Computed values

compound; space group; system; functional; electron affinity χ [eV]; measured
bismuth scandium selenide (BiScSe₃); P2₁/m, No. 11; (102̄) facet, terminated by Se over BiSe, Sc and Se, from the bulk band edges; HSE06; 4.31; -
barium aluminum oxide (BaAl₄O₇); C2/c, No. 15; (001) facet, terminated by O over O and Al₂O, from the bulk band edges; r2SCAN; 1.69; -
lanthanum bismuth selenide (La₃BiSe₆); Cmc2₁, No. 36; (110) facet, terminated by Se over La, from the bulk band edges; HSE06; 3.58; -
potassium ruthenium chloride (K₂RuCl₆); C2/m, No. 12; (100) facet, terminated by Cl over K, from the bulk band edges; HSE06; 5.02; -
silver palladium gallium oxide (AgPdGaO₄); Imma, No. 74; (001) facet, terminated by half a plane of Ag over 2 O, from the bulk band edges; r2SCAN; 4.92; -
zinc sulfide (ZnS); P6₃mc, No. 186; (101̄0) facet, terminated by Zn₅S₅ over Zn₆S₆, from the bulk band edges; HSE06; 3.62; ZnS (phase not stated): electron affinity = 3.9 eV (300 K)
C₁₄H₁₀HgN₆S₂; C2/c, No. 15; (201̄) facet, terminated by H (out of CH₂) over H (out of CH), half a plane of C, half a plane of C, HN, half a plane of C, half a plane of C, CHNS, C (out of CH), CH (out of CH₂), 2 N, CH₂, CH, H (out of CHNS) and 2 C, from the bulk band edges; r²SCAN+rVV10; 4.23; -
SbSe₃Si; R3̄, No. 148; (101̄7) facet, terminated by Se over Se (out of SiSe), Si (out of SiSe), SbSe and Se, from the bulk band edges; HSE06; 4.28; -
C₁₂H₁₆AgBF₄N₄O₂; P4̄, No. 81; (110) facet, terminated by F over HF, AgB, F (out of HF) and N, from the bulk band edges; r²SCAN+rVV10; 2.52; -
O₅SiSr₃; I4/mcm, No. 140; (101) facet, terminated by half a plane of O over O and Sr, from the bulk band edges; HSE06; 0.21; -
type-I clathrate Si; -; (100) facet, terminated by 6 Si over 2 Si, from the bulk band edges; HSE06; 3.96; Si (Fd-3m): electron affinity = 3.83 eV ((100) face, angle-resolved UPS)
beryllium zinc tin arsenide (BeZnSn₂As₄); I4̄2m, No. 121; (001) facet, terminated by half a plane of BeZn over 2 As, from the bulk band edges; HSE06; 4.57; -
CaFe4O6; Cmcm; (001) surface, ending in O over Fe, from the bulk band edges; r²SCAN+U; 4.29; -
AsO₆SbSr; P312, No. 149; (101̄0) facet, terminated by 2 O over Sb, from the bulk band edges; r2SCAN; 4.38; -
calcium nitride (CaN); C2/m, No. 12; (001) facet, terminated by Ca over N, from the bulk band edges; HSE06; 0.75; -
ordered Mg₀.₁₂₅Zn₀.₈₇₅Se; F4̄3m, No. 216; (110) facet, terminated by MgZn₃Se₄ over Zn₄Se₄, from the bulk band edges; HSE06; 3.81; -